Computed values

HISS run on La5AgSn2 in I4/mmm, neutral La-on-Sn antisite, 32-atom cell finished: electronic DOS in a window of about ±0.4 eV centered on the Fermi energy = 0.862 states/eV per atom
DFT (PBEsol) run on AuNb3 in Pm-3n, no. 223, substitutional Pt impurity at the Nb site, 1 in 24 finished: electronic DOS in a window of about ±0.4 eV centered on the Fermi energy = 1.055 states/eV per atom
hybrid DFT (HSE06) run on CaCs2Se2 in C2/c, no. 15, neutral Ca vacancy, 30-atom cell (remark: doubtful) finished: cell spin magnetic moment = 2 μ_B
PBEsol+DMFT run on Rh3Ni in Pm-3m, (111) surface, 4.3 Å film finished: calculated VBM–CBM gap = 0.00 eV
r²SCAN+rVV10 run on Cr3V5 in P4/mmm, no. 123, (110) surface, 4.1 Å film finished: calculated VBM–CBM gap = 0.00 eV
PBE0 run on Ga8Te4Se3S in P1, neutral Te vacancy (site 1 of 4), 32-atom cell finished: calculated largest energy gap near the Fermi level = 1.173 eV, calculated energy separation between the highest filled and lowest empty states = 1.173 eV
r²SCAN+SOC run on Al6C3N2 in R-3m, no. 166, substitutional Cd impurity at the Al site (next to 1 C and 3 N), 1 in 18 (remark: doubtful: it includes the strain energy of another functional's geometry) finished: energy of substitution = 3.16 eV
r²SCAN+D3(BJ)-ATM run on PRhTa in Pnma, no. 62, (001) surface, 14.3 Å film finished: surface energy σ = 2.50 J/m²
hybrid DFT (HSE06) run on CuFSeSr in P4/nmm, no. 129, (100) surface, 6.0 Å film finished: calculated VBM–CBM gap = 1.75 eV; vs expt.: CuFSeSr (P4/nmm): optical gap = 2.8 eV (at an unstated temperature, by optical transmission, on a film)
hybrid DFT (HSE06) run on Cd10SSe5Te4 in P1, no. 1, substitutional As impurity at the Te site (site 1 of 4), 1 in 8 (remark: doubtful: a missing or small moment may come from starting with too little spin, or none) finished: calculated largest energy gap near the Fermi level = 0.738 eV, cell spin magnetic moment = 0.000 μ_B, highest spin moment of any atom = 0.000 μ_B
TM run on perovskite KVF3 in Pm-3m (remark: not the ground state) finished: highest spin moment of any atom = 2.659 μ_B
DFT (r2SCAN) run on SrMg2PtIn in I4mm, neutral Sr vacancy, 25-atom cell finished: average outward relaxation of the first-neighbor shell around the defect = -0.358 Å, maximum change in position of a host atom = 1.560 Å
DFT (PBEsol) run on AgPd12Sn3 in P4/mmm, no. 123, substitutional Sb impurity at the Sn site (site 1 of 2), 1 in 6 finished: energy of substitution = 0.40 eV
r²SCAN+rVV10+SOC run on Ni2AuSn4 in R-3m, In substituting for Au, 1 in 4 finished: electronic DOS in a window of about ±0.4 eV centered on the Fermi energy = 0.372 states/eV per atom
PET-OMAD-S (machine-learned potential) run on O3SnSr in Imma, no. 74, substitutional Ti impurity at the Sr site, 1 in 8 finished: energy of substitution = 2.66 eV
PET-OMAD-S (machine-learned potential) run on Hf2Sn in I4/mmm, no. 139 finished: average volume per atom = 21.3 Å³/atom
hybrid DFT (HSE06) run on rock-salt CaTe in Fm-3m finished: calculated VBM–CBM gap = 2.33 eV; vs expt.: optical gap = 4.1 eV
EV93 run on Nb6Ti2Zr in C2/m, no. 12, (001) surface, 14.0 Å film finished: calculated VBM–CBM gap = 0.00 eV
hybrid DFT (HSE06) run on Mo3Se4Te4W, two-dimensional crystal (remark: doubtful) finished: CBM depth below vacuum = 4.05 eV
hybrid DFT (HSE06) run on InSnZn in F-43m, no. 216, (110) surface, 13.9 Å film (remark: doubtful) finished: electronic DOS in a window of about ±0.2 eV centered on the Fermi energy = 0.409 states/eV per atom
DFT (PBEsol) run on ordered GaP0.2As0.8 in I-4m2, no. 119, (100) surface, 6.0 Å film finished: surface energy σ = 0.77 J/m²
DFT (r2SCAN) run on Hf2O8TiZr in I-4, no. 82, neutral Ti vacancy, 48-atom cell finished: cell spin magnetic moment = 4 μ_B, highest spin moment of any atom = 0.752 μ_B
DFT (PBEsol) run on CaMg8Y3 in P3m1, no. 156, substitutional Ti impurity at the Y site (next to 3 Ca, 12 Mg and 1 Y), 1 in 9 finished: energy of substitution = 1.67 eV
DFT (r2SCAN) run on ordered Cd0.75Zn0.25Se in P-43m, no. 215, neutral Se vacancy, 32-atom cell finished: average outward relaxation of the first-neighbor shell around the defect = -0.295 Å, maximum change in position of a host atom = 0.651 Å